Calculated properties

When K2HgCd2Te4 (space group Ibam) is calculated with DFT-r2SCAN, the volume per atom is 36.1 Å3/atom.

When Sr4PdSe3 (space group R-3m) is calculated with r2SCANh, the volume per atom is 30.7 Å3/atom.

When Sm3Ge6N11 (space group P4bm) is calculated with DFT-r2SCAN, the volume per atom is 13.7 Å3/atom.

We ran DFT-r2SCAN on La4IrCu2Si3HCl (space group P3m1) and found that its volume per atom is 21.2 Å3/atom.

Experimentally, MoO3 (Pnma) has a volume of 12.69 Å³/atom (diffraction). We ran DFT-r2SCAN on MoO3 (space group P212121) and found that its volume per atom is 14.2 Å3/atom.

We ran r2SCAN+U on CaGd15Ti15SiO48 (space group P1) and found that its volume per atom is 11.7 Å3/atom.

We ran r2SCAN+rVV10 on CdZn3TeSe3 (space group R3m) and found that its volume per atom is 25.2 Å3/atom.

When hafnium nitride iodide (HfNI) (space group Pmmn) is calculated with DFT-r2SCAN, the volume per atom is 24.7 Å3/atom.

We ran DFT-r2SCAN on In2Mo4N3 (space group P-6m2) and found that its volume per atom is 13.2 Å3/atom.

We ran DFT-r2SCAN on GdCuGaGe24Si32P5 (space group P1) and found that its volume per atom is 21.1 Å3/atom.

We ran r2SCAN+U+rVV10 on TlNi2GeO3(AsO4) (space group R-3) and found that its volume per atom is 12.8 Å3/atom.

We ran DFT-r2SCAN on MnRhTe4 (space group P2_1/c) and found that its volume per atom is 24.5 Å3/atom.

When BaCu2SiS4 (space group I-42m) is calculated with DFT-r2SCAN, the volume per atom is 20.8 Å3/atom.

When Ga4AlN5 (space group I-4m2) is calculated with DFT-r2SCAN, the volume per atom is 11.2 Å3/atom.

When Cu4Mg3TeO8 (space group R-3m) is calculated with DFT-HSE06, the volume per atom is 11.9 Å3/atom.

Experiment gives PbSeO4 (Pnma) a volume of 14.37 Å³/atom (diffraction). When lead(II) selenate (PbSeO4) (space group I4_1/a) is calculated with DFT-r2SCAN, the volume per atom is 14.4 Å3/atom.